ScCl3 (R-3), +4.5% biaxial strain in the (0001) plane
functional: r2SCAN+rVV10
remark: doubtful
mean electron mass: 7.93 m_e

PbSiCl₆ (P312)
functional: HSE06@PBE
calculated band gap: 4.49 eV

WS₂ (tungsten(IV) sulfide) (P6₃/mmc), +3% biaxial strain in the (0001) plane
functional: SevenNet-0+D3(BJ) (machine-learned potential)
volume: 18.3 Å³/atom
lab value: unstrained WS2 (P63/mmc): volume 17.68 Å³/atom (diffraction)

AlIn₃PAs₃ (R3m), +1.5% biaxial strain in the (0001) plane
functional: LDA
remark: doubtful: the gap is so narrow that the bands may be inverted
hole mass (harmonic mean over directions): 0.057 m_e

Ni6GeSi (P4/mmm), -2% biaxial strain in the (001) plane
functional: PBEsol
volume: 10.5 Å³/atom

WNb₃O₈ (Cmmm), +2% biaxial strain in the (010) plane, other dimensions held
functional: PET-OMat-S (machine-learned potential)
energy relative to the unstrained cell: 14.74 meV/atom
mean in-plane stress, positive in tension: 8.713 GPa

Si₈CGe₇ (C2), +0.75% biaxial strain in the (001) plane
functional: r2SCAN
mean electron mass: 0.29 m_e

Ga₃InO₆ (Cm), -2% uniaxial strain along [100]
functional: vdW-DF2
remark: doubtful
hole mass (harmonic mean over directions): 3.528 m_e

HfTiO4 (Pmc21), +0.75% biaxial strain in the (100) plane
functional: AM05
hole mass (harmonic mean over directions): 3.402 m_e

Ti₂La₃N₃O₄ (Immm)
functional: MACE-MPA-0 (machine-learned potential)
energy of formation: -2.61 eV/atom

BaSrTi₂O₆ (BST 50/50) (Pm), +0.8% biaxial strain in the (100) plane
functional: PBEsol
volume: 12.4 Å³/atom

Ta₃S₂ (Aem2), +3% biaxial strain in the (100) plane
functional: PBE
calculated band gap: 0.00 eV